First-principles data

Q: What does PET-OMat-S+D3(BJ) (machine-learned potential) give for 1T-stannic selenide (+4.5% uniaxial strain along [11-20]) (remark: doubtful: it relaxed to a cell whose proportions differ from the given one's by over 8%; without LO-TO splitting)?
A: The maximum zone-center phonon frequency (no LO-TO splitting) is 228 cm^-1.

Task: estimate the LDA result for TiPd2Sb in #123.
Answer: near-Fermi-level density of states (DOS, window half-width ≈ 0.2 eV) 0.641 states/eV per atom and average vF 3.074 10⁵ m/s

Task: estimate the optB86b-vdW result for NbPt2 in #227.
Answer: atomic volume 17 Å³ per atom
In experiments on NbPt2 (Immm), the volume is 15.60 Å³/atom (diffraction).

Task: estimate the SOGGA result for SrCaCdAsP in #36.
Answer: hole eff. mass (directional harmonic avg.) 0.209 m₀

Task: estimate the r2SCAN+rVV10 result for HgSnGaF6 in #143.
Answer: E_f -2.3 eV atom⁻¹

Task: estimate the HSE06 result for In2CdF4 in #139 (+3.6% biaxial strain in the (001) plane, other dimensions held).
Answer: calculated smallest direct gap 2.093 eV

Q: What does HSE06 give for CsRb2PF6 in R3?
A: The ρ_calc is 3.358 g/cm^3, the average nearest-neighbor distance ⟨dNN⟩ is 2.223 Å, the unit-cell parameter a is 7.050 Å, the unit-cell parameter c is 15.47 Å and the average distance from the P site to its 6 nearest neighbors is 2.068 Å.

Task: estimate the OFR2 result for Ti2Sn in #194.
Answer: atomic volume 18 Å³ per atom
Measurements on it find a volume of 17.81 Å³/atom (diffraction).

Q: What does TPSS give for PdB in #139?
A: The near-Fermi-level density of states (DOS, window half-width ≈ 0.2 eV) is 0.257 states/eV per atom and the average vF is 4.852 10⁵ m/s.

Task: estimate the r²SCAN result for PbSiTeO6 in #149 (on the lattice of PbGeTeO6).
Answer: average nearest-neighbor distance ⟨dNN⟩ 1.929 Å and average distance from the Si site to its 6 nearest neighbors 1.828 Å

Q: What does HSE06 give for Ir3Rh in #221?
A: The atomic volume is 14 Å³ per atom.

Q: What does MACE-MPA-0 (machine-learned potential) give for Ba2IrZnN in #123 (+2% uniaxial strain along [110]) (remark: without LO-TO splitting)?
A: The maximum zone-center phonon frequency (no LO-TO splitting) is 454 cm^-1.

Task: estimate the PET-OMAD-S (machine-learned potential) result for ordered MgSe0.25Te0.75 in #121.
Answer: min. optical phonon freq. at Γ (imag. as negative) 45.36 cm^-1

Task: estimate the HSE06 result for cotunnite hafnium dioxide in #62 (remark: without LO-TO splitting).
Answer: maximum zone-center phonon frequency (no LO-TO splitting) 713 cm^-1
In the lab, HfO2 (P21/c) shows a highest zone-centre phonon of 773 cm⁻¹ (Raman scattering).

Q: What does r²SCAN give for CdLa3O in #221 (+2% uniaxial strain along [110])?
A: The atomic volume is 27 Å³ per atom.

Q: What does PBEsol give for GaB2P2Sb in #156?
A: The bulk modulus B is 109 GPa.